We ran optB88-vdW on MgO2 (Pa-3) (remark: without LO-TO splitting) and found that its highest zone-center phonon is 852 cm⁻¹.

We ran r2SCAN+rVV10 on trigonal SnI2 (No. 156) (on the lattice of PbI2) (remark: without LO-TO splitting) and found that its highest zone-center phonon is 144 cm⁻¹.

We ran rVV10 on trigonal ordered Hf0.2Zr0.8Se2 (No. 164) (+3% uniaxial strain along [11-20], other dimensions held) (remark: without LO-TO splitting) and found that its highest zone-center phonon is 239 cm⁻¹.

We ran DFT-PBEsol on Ge6SiC (R3m) (+1% uniaxial strain along [0001]) (remark: without LO-TO splitting) and found that its highest zone-center phonon is 716 cm⁻¹.

When Hf2CuSn (P4/mmm) is calculated with optPBE-vdW (remark: without LO-TO splitting), the highest zone-center phonon is 188 cm⁻¹.

When tetragonal ZrLi4S4 (No. 121) is calculated with DFT-PBEsol (remark: without LO-TO splitting), the highest zone-center phonon is 461 cm⁻¹.

We ran hybrid DFT (HSE06) on tetragonal ZnAu2 (No. 139) (remark: without LO-TO splitting) and found that its highest zone-center phonon is 168 cm⁻¹.

Experimentally, WSnO4 (Pnna) has a highest zone-centre phonon of 778 cm⁻¹ (powder, micro-Raman spectroscopy). We ran DFT (r2SCAN) on WSnO4 (Pnna) (remark: without LO-TO splitting) and found that its highest zone-center phonon is 975 cm⁻¹.

We ran hybrid DFT (HSE06) on monoclinic GaMnP2O8 (No. 5) (remark: without LO-TO splitting) and found that its highest zone-center phonon is 1196 cm⁻¹.

We ran DFT (r2SCAN) on monoclinic Cs2Te5 (No. 12) (remark: without LO-TO splitting) and found that its highest zone-center phonon is 171 cm⁻¹.

When orthorhombic Pd5Os (No. 65) is calculated with MACE-MPA-0 (machine-learned potential) (remark: without LO-TO splitting), the highest zone-center phonon is 189 cm⁻¹.

When rhombohedral MnSiO3 (No. 148) (+0.8% biaxial strain in the (0001) plane) is calculated with DFT-PBEsol (remark: without LO-TO splitting), the highest zone-center phonon is 754 cm⁻¹.

When unstrained Si (4-layer polytype, P63/mmc) is measured, the highest zone-centre phonon is 516 cm⁻¹ (powder, Raman at room temperature). We ran modified Tersoff (force field) on hexagonal diamond Si (+1% uniaxial strain along [0001], other dimensions held) (remark: without LO-TO splitting) and found that its highest zone-center phonon is 607 cm⁻¹.

We ran HISS on rhombohedral GaMo2C (No. 160) (remark: without LO-TO splitting) and found that its highest zone-center phonon is 692 cm⁻¹.

Measurements on unstrained GeTe (rhombohedral, R3m) find a highest zone-centre phonon of 122 cm⁻¹ (A1 mode, Raman). We ran DFT-PBEsol on alpha-GeTe (+1% uniaxial strain along [11-20]) (remark: without LO-TO splitting) and found that its highest zone-center phonon is 125 cm⁻¹.

When tetragonal Al2InMg9 (No. 123) is calculated with DFT-PBEsol (remark: without LO-TO splitting), the highest zone-center phonon is 262 cm⁻¹.